## cinnabar (HgS) (P3221, no. 154)
SCAN0 results
calculated smallest direct gap: 3.201 eV
experiment: band gap = 2.1 eV (red HgS)

## 2H-AsGa, under biaxial strain of -1.5% in the (11-20) plane
optB88-vdW results
calculated smallest direct gap: 0.472 eV
experiment: unstrained AsGa (zincblende, F-43m): band gap = 1.43 eV

## BaO (F-43m, no. 216)
HSE results
calculated smallest direct gap: 4.935 eV
experiment: BaO (NaCl type, Fm-3m): smallest direct gap = 3.98 eV (single crystal, 2 K, direct gap at X point)

## SiTe (Cmc21)
HISS results
calculated smallest direct gap: 1.369 eV

## Ba3Ta2O8 (R-3m)
HSE results
calculated smallest direct gap: 6.112 eV

## In6GaP4As3 (R3m)
GGA-PBEsol results
remark: doubtful: the gap is so narrow that the bands may be crossed or inverted
calculated smallest direct gap: 0.021 eV

## Bi2CaO4 (R-3m, no. 166), fixed SrBi2O4 cell
HSE results
calculated smallest direct gap: 3.623 eV

## HLiTe (Ama2, no. 40)
optPBE-vdW results
calculated smallest direct gap: 2.043 eV

## AlHfLiPd (F-43m, no. 216)
HSE results
calculated smallest direct gap: 1.610 eV

## CuAu-ordered AlCuS2
rSCAN results
calculated smallest direct gap: 1.951 eV
experiment: AlCuS2 (chalcopyrite, I-42d): band gap = 3.5 eV (298 K)

## CdBeSSe (Cm)
HSE results
calculated smallest direct gap: 2.437 eV

## gamma-N5P3, pressure: 4 GPa
PBE0-1/3 results
calculated smallest direct gap: 6.372 eV

## PRuV (F-43m, no. 216)
M08-HX results
calculated smallest direct gap: 4.345 eV

## CaBi2ZrO6 (R3), at 3 GPa
GGA-PBEsol results
calculated smallest direct gap: 3.208 eV

## BaLi2MgO8V2 (P-3, no. 147)
HSE results
calculated smallest direct gap: 5.726 eV

## As4Ga3In (I-42m, no. 121), pressure: 1.5 GPa
HSE results
calculated smallest direct gap: 1.101 eV
experiment: In0.25Ga0.75As (alloy, F-43m): band gap = 1.18 eV (film, strained on GaAs, optical measurement)

## CdKP (P4/nmm, no. 129)
r2SCANh results
calculated smallest direct gap: 1.505 eV

## SrCa5Te6 (C2/m)
optB86b-vdW results
calculated smallest direct gap: 2.281 eV

## PbS3SeZn2 (Cm, no. 8), fixed Zn2SnSeS3 cell
HSE results
calculated smallest direct gap: 1.511 eV

## Mg2Zn3Te5 (I-4m2)
r2SCAN+D4 results
calculated smallest direct gap: 2.101 eV

## GaTe (R-3m, no. 166), uniaxial [11-20] strain of +1.5%, laterally clamped
r2SCAN+D3(BJ) results
calculated smallest direct gap: 0.770 eV
experiment: GaTe (P63/mmc): smallest direct gap = 1.45 eV (film, optical transmission)

## HfO4Si (P-421m, no. 113)
r2SCAN0 results
calculated smallest direct gap: 5.946 eV

## As2NaO7Y (C2, no. 5), -2% [100] uniaxial strain
HSE results
calculated smallest direct gap: 5.898 eV

## CdSe4Zn3 (R3m, no. 160)
TASK results
calculated smallest direct gap: 2.330 eV
experiment: CdSe4Zn3 (alloy, F-43m): band gap = 2.46 eV (film, 15 K, photoluminescence)